BiFeO3 (R3c): calculated and measured properties

Lattice constant a
- lab: 5.58 Å (powder X-ray diffraction)
- calculated, DFT (LDA): 5.379 Å

Density
- lab: 8.38 g/cm³ (bulk)
- calculated, DFT (LDA): 8.97 g/cm³

Lattice constant c
- lab: 13.835 Å (296 K, diffraction)
- lab: 13.857 Å (powder X-ray diffraction)
- lab: 13.872 Å (R3c, ceramic, 298 K, XRD Rietveld refinement)
- calculated, DFT (LDA): 13.06 Å

Volume
- lab: 12.48 Å³/atom (diffraction)
- lab: 12.47 Å³/atom (295 K, diffraction)
- lab: 12.46 Å³/atom (298 K, diffraction)
- calculated, SevenNet-l3i5 (machine-learned potential): 12.94 Å³/atom
- calculated, DFT (LDA): 10.91 Å³/atom